DFT-PBEsol gives LaPtNi (Imma) an E_f of -0.74 eV atom⁻¹.
rVV10 gives AlSbSe3 (C2/m) a D_calc of 4.464 g/cm3, a mean nearest-neighbor separation of 2.545 angstrom, a length of lattice vector a of 17.89 angstrom, a b of 3.678 angstrom, a c-axis lattice parameter of 10.02 angstrom and a conventional unit-cell parameter β of 119.5 degrees.
DFT-HSE06 predicts that V₅Ag (P2/m) has a volume of 13.7 Å3/atom.
DFT-PBEsol gives K₂CN₂ (C2/m) a computed minimum direct band gap of 3.435 eV.
DFT-HSE06 predicts that MgTe (R3m) has a computed bandgap of 3.28 eV. Experimentally, MgTe (F-43m) has a band gap of 3.6 eV.
DFT-HSE06 gives GaAl3Sb3As (R3m) an electron band mass of 0.11 m₀.
r2SCAN+rVV10 gives RuCoNiAl₃ (P4mm) (+2% biaxial strain in the (001) plane, other dimensions held) a mean density of states in a window of roughly ±0.2 eV centred on E_F of 0.368 states/eV per atom, an E(ε) − E(0) of 12.98 meV/atom and a mean biaxial stress (tension positive) of 8.216 GPa.
DFT-PBEsol gives FrRhF₆ (R3̄) an elastic tensor component C13 of 3.50 GPa, an elastic tensor component C33 of 27.00 GPa, an elastic tensor component C44 of 2.29 GPa, a largest atomic spin magnetic moment of 1.031 Bohr magnetons, an isotropic Poisson ratio (VRH) of 0.281 and a v_L (polycrystal) of 1.750 km s⁻¹.
PET-MAD-S 1.6 (machine-learned potential) predicts that WPd₂Ag (P4/mmm) has an isotropic shear modulus μ (Hill approximation) of 68.55 GPa, a Hill Young's modulus E_H of 179.9 GPa, an elastic tensor component C11 of 286.2 GPa, an elastic tensor component C12 of 79.91 GPa, an elastic tensor component C13 of 124.6 GPa and an elastic tensor component C33 of 211.9 GPa.
DFT-r2SCAN predicts that CsCl-type IrGa (Pm3̄m) has a v_L (polycrystal) of 4.515 km s⁻¹, a polycrystalline transverse sound velocity of 1.871 km s⁻¹ and a Debye characteristic temperature from elastic data of 262.1 K.
MACE-MPA-0+D3(BJ) (machine-learned potential) predicts that Al2Se2S (Cm) (on the lattice of Ga2Se2S) (remark: without LO-TO splitting) has a maximum zone-center phonon frequency (no LO-TO splitting) of 427 cm^-1.
TM gives HfZrPd₄ (F4̄3m) a volume of 16.9 Å3/atom.
DFT-PBEsol gives Hf₂ZrTiN₄ (Pmmm) an E_f of -1.95 eV atom⁻¹.
r2SCAN-L predicts that V₂MoPd (P4/nmm) has a mean density of states in a window of roughly ±0.2 eV centred on E_F of 0.755 states/eV per atom.
DFT-r2SCAN gives Sc3ZnS (Pm-3m) a mean density of states in a window of roughly ±0.2 eV centred on E_F of 0.470 states/eV per atom.
DFT (LDA) gives BeZn3Te4 (P-4m2) (-1.2% biaxial strain in the (100) plane) a computed minimum direct band gap of 1.628 eV.
rigid-ion Morse (force field) predicts that CaZrO3 (R3c) (remark: without LO-TO splitting) has a maximum zone-center phonon frequency (no LO-TO splitting) of 906 cm^-1.
HISS predicts that MgPd₅ (Cmmm) (at 4.5 GPa) has a lowest optical phonon frequency at Γ (imaginary shown as negative) of 118.1 cm^-1.
DFT-HSE06 gives RuSn4P4 (P1) an E_f of -0.22 eV atom⁻¹.
DSH gives Rb₃TeF (Pm3̄m) a computed bandgap of 3.99 eV.
DFT-r2SCAN gives Al₃N₂P (P3m1) (+1.5% shear strain between [0001] and [11-20]) a lowest optical phonon frequency at Γ (imaginary shown as negative) of 73.22 cm^-1.
vdW-DF2 predicts that Nb2PbC (P63/mmc) has a lowest optical phonon frequency at Γ (imaginary shown as negative) of 42.44 cm^-1.
PET-OMat-S (machine-learned potential) predicts that γ′-Co₄N (+2% uniaxial strain along [111], other dimensions held) (remark: without LO-TO splitting) has a maximum zone-center phonon frequency (no LO-TO splitting) of 606 cm^-1.
DFT-PBEsol gives CdSiP₂ chalcopyrite (+1.5% uniaxial strain along [100], other dimensions held) a computed minimum direct band gap of 1.233 eV. Experiment gives unstrained CdSiP2 (chalcopyrite, I-42d) a smallest direct gap of 2.71 eV (90 K, thermoreflectance).
PET-OMAD-S (machine-learned potential) predicts that Cd2Zn4S3Se3 (P3m1) (+1% biaxial strain in the (10-10) plane) has a volume of 22.8 Å3/atom.
DFT-r2SCAN gives AgIrS₂ (R3̄m) an E_f of -0.40 eV atom⁻¹.
DFT (LDA) gives Cd₅SSe₄ (R3m) a Debye characteristic temperature from elastic data of 193.8 K.
DFT (LDA) gives Li2CaOS (P4/mmm) a volume of 13.8 Å3/atom.
DFT-PBEsol gives SrO₃ (Aea2) an ε_s of 10.1.
MACE-MPA-0 (machine-learned potential) gives Nb₃Al₂ (P4/mbm) an elastic tensor component C44 of 112.9 GPa, an isotropic Poisson ratio (VRH) of 0.307, a v_L (polycrystal) of 7.044 km s⁻¹, a polycrystalline transverse sound velocity of 3.718 km s⁻¹ and a Debye characteristic temperature from elastic data of 479.6 K.
DFT-PBEsol predicts that NaHg₂GaS₄ (I4̄2m) (on the lattice of AgHg2GaS4) has a lowest optical phonon frequency at Γ (imaginary shown as negative) of 18.80 cm^-1.
DFT-r2SCAN predicts that BeTe (F-43m) has an ε_∞ (isotropic average) of 6.881, a direction-averaged n(0) of 2.623 and a n_e − n_o of 0.000. Experimentally, BeTe (F-43m) has an electronic permittivity of 6.9 and a refractive index of 2.65 (at 589 nm).